Calculated properties

When Mn₂OSe (space group R-3m, No. 166) is calculated with PBEsol (remark: doubtful), the density of states within about 0.2 eV of the Fermi energy is 0.033 states/eV per atom.

When K2NaCl3 (space group P-3m1) (-1.2% biaxial strain in the (0001) plane) is calculated with r2SCAN+D3(BJ), the calculated band-gap energy is 5.94 eV.

When IrCoNiSi6 (space group I4mm) is calculated with PBEsol, the calculated density is 6.518 g/cm³, the average nearest-neighbour interatomic distance is 2.332 Å, the length of lattice vector a is 3.826 Å, the length of lattice vector c is 16.65 Å and the Ir-site bond length averaged over the 8 nearest neighbours is 2.445 Å.

When 8H-zinc sulfide (space group P6₃mc, No. 186) ((0001)-plane biaxial strain: -1%) is calculated with PET-OMAD-S (machine-learned potential), the average volume per atom is 19.0 Å³ per atom. Experiment gives unstrained ZnS (8-layer polytype, P63mc) a volume of 19.71 Å³/atom (diffraction).

We ran PBEsol on AlAu (space group R-3m, No. 166) and found that its average volume per atom is 16.6 Å³ per atom.

When HInO₂ (space group Pmn2₁, No. 31) ((001)-plane biaxial strain: -1.2%) is calculated with PBE (remark: without LO-TO splitting), the top zone-centre optical mode is 2306 cm⁻¹.

When ordered In₀.₅Al₀.₅P₀.₅As₀.₅ (space group P3m1, No. 156) is calculated with MACE-MPA-0 (machine-learned potential), the ΔH_f is -0.35 eV/atom.

We ran LDA on 2H-barium manganite (space group P6₃/mmc, No. 194) and found that its maximum local spin moment is 2.072 μ_B. Experiment gives BaMnO3 (P63/mmc) an ordered moment of 1.31 μB (for Mn, 1.7 K, neutron powder diffraction).

We ran PET-OMat-S (machine-learned potential) on AlGaInSb₃ (space group P3m1, No. 156) and found that its average volume per atom is 32.2 Å³ per atom.

We ran MACE-MPA-0 (machine-learned potential) on B2 TiZn (space group Pm-3m) and found that its average volume per atom is 15.5 Å³ per atom.

We ran MACE-MPA-0 (machine-learned potential) on Co₃Ni₂Ru (space group P3m1, No. 156) (remark: without LO-TO splitting) and found that its top zone-centre optical mode is 256 cm⁻¹.

When Sn₂Ni₃Sb₂ (space group Cm, No. 8) is calculated with PET-OMat-S (machine-learned potential) (remark: without LO-TO splitting), the top zone-centre optical mode is 237 cm⁻¹.

When Nb₂O₅ (niobium pentoxide) (space group Pmmn, No. 59) ((001)-plane biaxial strain: -1.2%) is calculated with PBE, the length of lattice vector a is 3.794 Å, the lattice constant b is 12.85 Å, the length of lattice vector c is 4.046 Å, the calculated density is 4.475 g/cm³, the average nearest-neighbour interatomic distance is 1.852 Å and the minimum first-shell coordination distance d_min of O is 1.776 Å. In experiments on unstrained Nb2O5 (phase not stated), the density is 4.47 g/cm³.

We ran LDA on W₃NbS₇Se (space group Pm, No. 6) ((001)-plane biaxial strain: -2%) and found that its calculated band-gap energy is 0.00 eV.

When purple plague (AuAl₂) (space group Fm-3m, No. 225) (at p = 3 GPa) is calculated with rSCAN, the density of states within about 0.2 eV of the Fermi energy is 0.285 states/eV per atom and the mean Fermi speed is 11.39 10⁵ m/s.

When ordered Ba₀.₅Sr₀.₅Hf₀.₅Zr₀.₅O₃ (space group F-43m, No. 216) is calculated with LDA, the ΔH_f is -3.73 eV/atom.